Simulation summary

We ran PET-OMat-S (machine-learned potential) on ZrSn₅N₈ [R3̄m, rhombohedral] (remark: without LO-TO splitting) and found that its maximum zone-center phonon frequency (no LO-TO splitting) is 707 cm^-1. We ran HSE06+D3 on GaAl₂Te₃ [C2/m, monoclinic] and found that its calculated lowest direct bandgap is 2.179 eV. We ran PBEsol on Zn4SSe2Te [I-42m] and found that its Θ_D (elastic) is 273.7 K. When Nb₂MnPd₉ [P4/mmm, tetragonal] is calculated with PBEsol+SOC, the net spin moment is 0.4 μB per atom. When Sc₄AsP₃S₈Se₈ [C2, monoclinic] is calculated with r2SCAN, the formation enthalpy is -0.9 eV atom⁻¹. When Ni₉GaGe₂ [I4/mmm, tetragonal] (I4/mmm site ordering, fraction of unlike pairs = 67%) is calculated with r2SCAN, the net spin moment is 0.1 μB per atom. When NaFe₂Sb₂ [I4/mmm, tetragonal] is calculated with PBEsol, the lattice parameter a is 3.469 angstrom, the cell parameter along the c axis is 17.04 angstrom, the theoretical density is 6.127 g/cc, the mean nearest-neighbour (NN) spacing is 2.697 angstrom, the minimum first-shell coordination distance d_min of Fe is 2.453 angstrom and the longest Fe–neighbour distance in the first coordination sphere is 2.601 angstrom. In the lab, Cr5S6 (P-31c) shows a saturation moment per atom of 0.05 μB (ordered NiAs type, maximum value, in ferrimagnetic state above 158 K). When murchisite (Cr₅S₆) [P3̄1c, trigonal] is calculated with PBEsol (remark: not the ground state), the net spin moment is 1.1 μB per atom. When unstrained MnSeO4 (Pnma) is measured, the volume is 13.39 Å³/atom (diffraction). When MnSeO₄ [Cmcm, orthorhombic] ((001) biaxial strain, ε = -1.5%) is calculated with CHGNet 0.3.0 (machine-learned potential), the V/N is 14 A^3/atom. When NaLiMgZrSe4 [P2/m] (-0.5% uniaxial strain along [100]) is calculated with revPBE0, the calculated lowest direct bandgap is 2.060 eV. When ordered GaP₀.₂₅As₀.₂₅Sb₀.₅ [I4̄2m, tetragonal] is calculated with GW (G0W0@HSE06), the calculated E_g is 1.3 eV. When a 2D sheet of AlSe is calculated with LDA, the wavenumber of the lowest-lying optical phonon at the Brillouin zone centre (negative if imaginary) is 58.66 cm^-1. We ran r2SCAN on Ni₃AuSn₂ [P6₃/mmc, hexagonal] ((0001) biaxial strain, ε = -0.75%) and found that its ε_⊥ (normal to the (0001) plane) is 0.514 %. We ran SCAN0 on In3GaN4 [R-3m] (at 5 GPa) and found that its calculated lowest direct bandgap is 2.680 eV. When Cu₂HgGeOTe₃ [Cm, monoclinic] is calculated with MACE-MPA-0 (machine-learned potential), the formation enthalpy is -0.3 eV atom⁻¹. We ran HSE06 on Cd₄MnPd₅ [P4/mmm, tetragonal] (collinear AFM, moments changing sign from one (110) plane to the next) (remark: doubtful) and found that its energy relative to the FM-initialized state is -62.06 meV per Mn atom. When BiPSe₃ [P2₁/m, monoclinic] (at the lattice parameters of BiAsSe₃) is calculated with HSE06, the calculated E_g is 0.8 eV. When ZrTaW [Imma] is calculated with r2SCAN, the density of states N(E) averaged over approximately E_F ± 0.2 eV is 1.155 states/eV per atom. When ilmenite-type ZnSiO₃ [R3̄, rhombohedral] is calculated with PET-OMat-S (machine-learned potential), the Hill shear modulus is 60.14 GPa, the modulus of elasticity (Hill average) is 162.5 GPa, the C11 is 400.1 GPa, the C12 is 147.0 GPa, the C13 is 79.96 GPa and the C33 is 271.4 GPa. We ran AM05 on Cu₂TeSe₆ [P3̄1m, trigonal] and found that its V/N is 20 A^3/atom. When ordered Al₀.₅Ga₀.₅Se [Cm, monoclinic] is calculated with rVV10, the electron effective mass m* is 0.12 m_e. We ran PET-OMat-S+D3(BJ) (machine-learned potential) on FeSCl₇ [P1, triclinic] and found that its bulk modulus K is 11 GPa. Experimentally, C2H3N (P21/c) has a highest zone-centre phonon of 3000 cm⁻¹ (81 K, infrared transmission). When C₂H₃N [P2₁/c, monoclinic] is calculated with r2SCAN+D3(BJ) (remark: without LO-TO splitting), the maximum zone-center phonon frequency (no LO-TO splitting) is 3127 cm^-1. When CoAl₅ [P4/mmm, tetragonal] (at the lattice parameters of AgAl₅) is calculated with MS2, the density of states N(E) averaged over approximately E_F ± 0.2 eV is 0.428 states/eV per atom. We ran optB88-vdW+SOC on L12 Fe3Ga [Pm-3m] (+2% uniaxial strain along [110]) and found that its net spin moment is 1.7 μB per atom. We ran HSE06 on RuCo₄Al₅ [P4/mmm, tetragonal] and found that its bulk modulus K is 204 GPa. We ran r2SCAN on ScAuPd₄ [F4̄3m, cubic] and found that its formation enthalpy is -0.5 eV atom⁻¹. When Zr₃TiO [Pm3̄m, cubic] is calculated with N12, the formation enthalpy is -1.1 eV atom⁻¹. In experiments on KNbO3 (Amm2) at ambient pressure, the volume is 12.94 Å³/atom (diffraction). We ran r2SCAN on KNbO3 [Amm2] (at 2.5 GPa) and found that its V/N is 13 A^3/atom. When C₁₄H₁₂O₈S₄ [P1̄, triclinic] (under 3 GPa pressure) is calculated with HSE06+D3(BJ) (remark: doubtful), the electron effective mass m* is 3.40 m_e. When MgZrN₂ [P3m1, trigonal] is calculated with PBEsol (remark: doubtful), the electron effective mass m* is 0.82 m_e. We ran CHGNet 0.3.0 (machine-learned potential) on cubic SrSnO₃ ((111) plane strained biaxially by +3%, remaining dimensions unchanged) and found that its strain energy E_s is 22.86 meV/atom and its mean in-plane stress σ_∥ (positive = tensile) is 7.866 GPa.